DFT results

We ran first-order quasi-harmonic phonons in HSE06 (with r²SCAN's k-mesh correction) on columbite-type Nb2MgO6 and found that its mean atomic volume at 300 K from the HSE06 hybrid functional with lattice vibrations included is 11.42 Å^3/atom and its proportion of the positive thermal expansion contribution cancelled by negative-Grüneisen phonons at 300 K in HSE06 is 0.00 %. Experiment gives it a volume of 11.31 Å³/atom (diffraction). We ran first-order quasi-harmonic phonons in HSE06 (with r²SCAN's k-mesh correction) on Be2C (space group Fm-3m, cubic) and found that its mean atomic volume at 300 K from the HSE06 hybrid functional with lattice vibrations included is 6.78 Å^3/atom and its proportion of the positive thermal expansion contribution cancelled by negative-Grüneisen phonons at 300 K in HSE06 is 0.00 %. Experiment gives it a volume of 6.77 Å³/atom (diffraction). We ran first-order quasi-harmonic phonons in HSE06 (with r²SCAN's k-mesh correction) on HgMgTe2 (space group R3m, rhombohedral) and found that its mean atomic volume at 300 K from the HSE06 hybrid functional with lattice vibrations included is 34.77 Å^3/atom and its proportion of the positive thermal expansion contribution cancelled by negative-Grüneisen phonons at 300 K in HSE06 is 34 %. When Y6WO12 (space group R-3) is calculated with first-order quasi-harmonic phonons in HSE06 (with r²SCAN's k-mesh correction), the mean atomic volume at 300 K from the HSE06 hybrid functional with lattice vibrations included is 13.58 Å^3/atom and the proportion of the positive thermal expansion contribution cancelled by negative-Grüneisen phonons at 300 K in HSE06 is 0.00 %. As measured, it has a volume of 13.45 Å³/atom (diffraction). We ran first-order quasi-harmonic phonons in HSE06 (with r²SCAN's k-mesh correction) on MnP-type NiSi and found that its mean atomic volume at 300 K from the HSE06 hybrid functional with lattice vibrations included is 11.93 Å^3/atom and its proportion of the positive thermal expansion contribution cancelled by negative-Grüneisen phonons at 300 K in HSE06 is 0.00 %. When it is measured, the volume is 12.15 Å³/atom (diffraction). We ran first-order quasi-harmonic phonons in HSE06 (with r²SCAN's k-mesh correction) on Ta3TiB8 (space group P6/mmm, hexagonal) and found that its mean atomic volume at 300 K from the HSE06 hybrid functional with lattice vibrations included is 8.99 Å^3/atom and its proportion of the positive thermal expansion contribution cancelled by negative-Grüneisen phonons at 300 K in HSE06 is 0.00 %. We ran first-order quasi-harmonic phonons in HSE06 (with r²SCAN's k-mesh correction) on TiZnLa2O6 (space group P2_1/c, monoclinic) and found that its mean atomic volume at 300 K from the HSE06 hybrid functional with lattice vibrations included is 12.48 Å^3/atom and its proportion of the positive thermal expansion contribution cancelled by negative-Grüneisen phonons at 300 K in HSE06 is 0.00 %. In the lab, it shows a volume of 12.33 Å³/atom (diffraction).